Simulation summary

With HSE06, we obtain for LaAg2Pt3 (Cmmm) (in the LaRh2Pt3 lattice) a calculated Eg of 0.00 eV.
With GGA-PBEsol, we obtain for AlGaP2Te6Se2 (P1) a S-wave velocity of the polycrystalline material of 1.569 km/s and a θD from the mean sound velocity of 167.9 K.
Calculations on Cu2ZnZrSe4 (I-42m) (under +4.5% shear between [001] and [100]) with GGA-PBEsol yield a strain energy of 1.532 meV per atom and a shearing stress of 0.518 GPa.
With EAM (force field), we obtain for MoW3 (Immm) (-1% biaxial strain in the (010) plane) (remark: without LO-TO splitting) a top zone-centre optical mode of 268 cm⁻¹.
Calculations on Zn2Hg2SeS3 (P1) with r²SCAN yield a lowest ω_opt(Γ) (< 0 if imaginary) of 24.25 cm⁻¹.
Calculations on LuCuOTe (P4/nmm) with HSE06 yield a cell volume per atom of 18.2 Å³ per atom.
With HSEsol, we obtain for TiSTe (P-3m1) (-4.5% equibiaxial strain in (0001)) a calculated Eg of 0.00 eV.
When CdGeAs2 (I-42d) is measured, the highest zone-centre phonon is 274 cm⁻¹ (at room temperature, by Raman scattering, on a slice of an ingot). Calculations on chalcopyrite CdGeAs2 (+1.5% [110] uniaxial strain) with MACE-MPA-0+D3(BJ) (machine-learned potential) (remark: without LO-TO splitting) yield a top zone-centre optical mode of 251 cm⁻¹.
Experiment gives SiC (F-43m) a smallest direct gap of 5.8 eV (3C, X5v-X1c critical point transition, assigned with band calculation, reflectivity). With HSE06, we obtain for zinc-blende SiC a calculated smallest valence-to-conduction band gap at the same k-point of 5.849 eV.
In experiments on unstrained Ba (Im-3m), the volume is 63.44 Å³/atom (300 K, diffraction). With PET-OMat-S (machine-learned potential), we obtain for Ba-I (-1.5% equibiaxial strain in (001)) a cell volume per atom of 64.6 Å³ per atom.
With vdW-DF, we obtain for SrLaCuIn (F-43m) a D(E) averaged from about 0.2 eV below to about 0.2 eV above EF of 0.789 states/eV per atom and a Fermi velocity averaged over the Fermi surface of 3.873 10⁵ m/s.
Calculations on Ti3AlC (Pm-3m) (+0.75% uniaxial strain along [110]) with HSEsol yield a D(E) averaged from about 0.2 eV below to about 0.2 eV above EF of 0.417 states/eV per atom, a strain energy of 0.688 meV per atom and a uniaxial stress (tension positive) of 2.051 GPa.